Calculated properties

C4H6N4O4 (#148), P = 2 GPa by r2SCAN+D3(BJ) (remark: without LO-TO splitting) -> top optical phonon 3532 cm⁻¹
TaCoSi (#216) by SevenNet-l3i5 (machine-learned potential) -> volume 15.1 Å³ per atom
NbW3Se6Te2 (P-6m2), -1.6% uniaxial strain along [1-100] by rev-vdW-DF2 -> volume 21.8 Å³ per atom
ZrNb2Si2C5 (#156), P3m1 chemical order, 20% hetero-pairs by DFT (PBEsol) -> volume 12.9 Å³ per atom
MgC2 (P42/mnm), -0.75% biaxial strain in the (110) plane by HSE06 hybrid DFT -> mean electron mass 0.41 electron masses
BaHfN2O8 (#147) by MACE-MPA-0 (machine-learned potential) -> bulk modulus 52 GPa
WPt2S4Se2 (P3m1) by SevenNet-0 (machine-learned potential) (remark: doubtful: it includes the strain energy of another functional's geometry) -> energy of formation -0.41 eV per atom
1T-NbS2, -1% [0001] uniaxial strain by r2SCAN+D3(BJ) -> lattice constant a 3.368 Å, lattice constant c 5.806 Å, density 4.573 g/cm³, mean distance to the nearest neighbour 2.470 Å, shortest distance from Nb to its first shell of neighbours 2.470 Å, longest distance from Nb to its first shell of neighbours 2.470 Å [experiment: NbS2 (P-3m1): a = 3.42, c = 5.938 Å (film, 293 K, synchrotron powder XRD); unstrained NbS2 (phase not stated): density = 4.4 g/cm³]